Simulation summary

| Crystal | Symmetry | Case | Theory | Remark | Result | measured |
|---|---|---|---|---|---|---|
| rock-salt LaSe | Fm-3m | at 1.5 GPa | rev-vdW-DF2 | - | density of states within about 0.2 eV of the Fermi level 0.521 states/eV per atom; mean Fermi velocity 8.179 10⁵ m/s | - |
| ordered Sn0.4Ge0.3Si0.3 | Imm2, #44 | - | r2SCAN meta-GGA | doubtful | density of states within about 0.2 eV of the Fermi level 0.046 states/eV per atom | - |
| AuGaS2 | P-6m2, #187 | - | PBE+D3(BJ) | - | density of states within about 0.2 eV of the Fermi level 0.286 states/eV per atom | - |
| ordered SnCdSe0.5Te1.5 | Pmm2, #25 | +1.2% uniaxial strain along [001] | rev-vdW-DF2 | - | density of states within about 0.2 eV of the Fermi level 0.218 states/eV per atom; energy relative to the unstrained cell 0.657 meV/atom; uniaxial stress, positive in tension 0.623 GPa | - |
| hexagonal Co2Ge | P6_3/mmc, #194 | - | DFT-LDA | - | density of states within about 0.2 eV of the Fermi level 1.057 states/eV per atom | - |
| PbCoOSe | Cmcm, #63 | - | WC | - | density of states within about 0.2 eV of the Fermi level 0.528 states/eV per atom; spin polarisation near the Fermi level -69.80 %; largest spin moment on one atom 2.102 μB | - |
| InTe | P6_3/mmc, #194 | - | r2SCAN meta-GGA | - | density of states within about 0.2 eV of the Fermi level 0.326 states/eV per atom | - |
| YSn3 | Fm-3m, #225 | at 1 GPa | DFT (PBEsol) | - | density of states within about 0.2 eV of the Fermi level 0.703 states/eV per atom; mean Fermi velocity 6.133 10⁵ m/s | - |
| rutile-type IrO2 | - | - | vdW-DF-cx | - | density of states within about 0.2 eV of the Fermi level 0.473 states/eV per atom | - |
| Zr3VS8 | - | sheet | DFT (PBEsol) | - | density of states within about 0.2 eV of the Fermi level 0.358 states/eV per atom; spin polarisation near the Fermi level 94.81 %; largest spin moment on one atom 0.941 μB | - |
| TaWRu2 | Pmmm | at 5 GPa | DFT (PBEsol) | - | density of states within about 0.2 eV of the Fermi level 1.029 states/eV per atom; mean Fermi velocity 4.349 10⁵ m/s | - |
| CoAg | P-6m2, #187 | -2.4% uniaxial strain along [1-100] | DFT (PBE) | - | density of states within about 0.2 eV of the Fermi level 1.037 states/eV per atom; mean Fermi velocity 3.231 10⁵ m/s; spin polarisation near the Fermi level -71.84 %; largest spin moment on one atom 1.810 μB | - |
| LaCuPb | P63/mmc | - | DFT (PBE) | doubtful | density of states within about 0.2 eV of the Fermi level 0.291 states/eV per atom | - |
| TlInSb2 | P4/mmm, #123 | on the lattice of TlInBi2 | DFT (PBEsol) | - | density of states within about 0.2 eV of the Fermi level 0.468 states/eV per atom; mean Fermi velocity 8.182 10⁵ m/s | - |
| TlFeO3 | R-3c, #167 | spins ferromagnetic | rVV10 | - | density of states within about 0.2 eV of the Fermi level 0.522 states/eV per atom; spin polarisation near the Fermi level -47.46 %; largest spin moment on one atom 2.630 μB | - |
| Mo3RuPt2Si3 | P3m1, #156 | on the lattice of Mo3RuNi2Si3 | WC | - | density of states within about 0.2 eV of the Fermi level 0.311 states/eV per atom | - |
| AuIn2Sb2 | P-1 | - | DFT-LDA | - | density of states within about 0.2 eV of the Fermi level 0.402 states/eV per atom | - |
| PdCuSnBi | P3m1, #156 | - | rev-vdW-DF2 | - | density of states within about 0.2 eV of the Fermi level 0.409 states/eV per atom; mean Fermi velocity 9.160 10⁵ m/s | - |
| face-centered cubic Au | - | - | DFT (PBE) | - | density of states within about 0.2 eV of the Fermi level 0.280 states/eV per atom; mean Fermi velocity 13.52 10⁵ m/s; shear modulus (Hill average) 21.05 GPa; Young's modulus (Hill average) 60.27 GPa; elastic constant C11 163.6 GPa; elastic constant C12 139.4 GPa | shear modulus = 27 GPa, Young's modulus = 79 GPa (annealed), C11 = 187 GPa (fcc, single crystal), C12 = 157 GPa (single crystal, 298 K, adiabatic) |
| CoTe | P6_3/mmc, #194 | - | r2SCAN meta-GGA | - | density of states within about 0.2 eV of the Fermi level 0.724 states/eV per atom; mean Fermi velocity 3.603 10⁵ m/s | - |
| ordered Ta0.5Nb0.5Co2 | F-43m, #216 | no spin | DFT (PBE) | - | density of states within about 0.2 eV of the Fermi level 1.542 states/eV per atom | - |
| rock-salt TaC | Fm-3m | - | DFT-LDA | - | density of states within about 0.2 eV of the Fermi level 0.317 states/eV per atom; mean Fermi velocity 9.490 10⁵ m/s | - |
| ordered BaZrSe1.5Te1.5 | P-6m2, #187 | - | DFT (PBEsol) | - | density of states within about 0.2 eV of the Fermi level 0.342 states/eV per atom | - |
| ordered PbHgSe0.5S0.5Te | Pmm2, #25 | on the lattice of Cd2Hg2SeSTe2 | PBE+D3(BJ) | - | density of states within about 0.2 eV of the Fermi level 0.127 states/eV per atom | - |